Calculated properties

With DFT (LDA), we obtain for thortveitite-type Cd2As2O7 (C2/m) a volume per atom of 13.4 Å3/atom. In experiments on Cd2As2O7 (C2/m), the volume is 13.55 Å³/atom (293 K, diffraction). Calculations on ordered Sn0.2Ge0.1Si0.7 (No. 44) with DFT-HSE06 yield a calculated energy gap of 0.52 eV. Calculations on CrFePt2 (P4/mmm) with DFT-r2SCAN yield an average DOS within approximately ±0.4 eV of the Fermi level of 0.769 states/eV per atom and a largest single-site spin moment (m_max) of 3.276 μ_B. Calculations on HfS2 (No. 186) with SevenNet-l3i5+D3(BJ) (machine-learned potential) yield a G_H of 25.42 GPa, a VRH-averaged elastic modulus E of 63.36 GPa, an E − E_1T of 3.05 meV per atom and a VRH Poisson's ratio of 0.246. Calculations on purple plague (AuAl2) (Fm-3m) with rev-vdW-DF2 yield a volume per atom of 18.4 Å3/atom. As measured, it has a volume of 18.00 Å³/atom (diffraction). With SevenNet-0 (machine-learned potential), we obtain for MgHg3S3Se (No. 6) (+1% biaxial strain in the (001) plane) a volume per atom of 27.2 Å3/atom. With MACE-MPA-0 (machine-learned potential), we obtain for La3Hg (No. 139) an enthalpy of formation of -0.20 eV atom⁻¹. Calculations on LaScFe4 (F-43m) with DFT-PBEsol yield a lattice parameter a of 7.091 Å, a crystallographic density D_x of 7.588 g cm⁻³, an average nearest-neighbor distance ⟨d_NN⟩ of 2.640 Å, a shortest Fe–neighbor distance in the first coordination shell of 2.491 Å and a maximum distance from Fe to its first-shell neighbors of 2.523 Å. With DFT (LDA), we obtain for TiWN (No. 157) (-1.2% biaxial strain in the (0001) plane) an average DOS within approximately ±0.2 eV of the Fermi level of 0.418 states/eV per atom. Calculations on BaEuV2O6 (P4/mmm) with DFT-PBEsol yield an enthalpy of formation of -2.86 eV atom⁻¹. With DFT-r2SCAN, we obtain for Nb3Cr3Ga2 (No. 25) (remark: doubtful: it includes the strain energy of another functional's geometry) an enthalpy of formation of 0.05 eV atom⁻¹. Calculations on wurtzite MgTe (No. 186) (+1.6% uniaxial strain along [0001]) with DFT-PBE yield an energy relative to the unstrained structure of 1.159 meV per atom and a uniaxial stress (tension positive) of 0.694 GPa.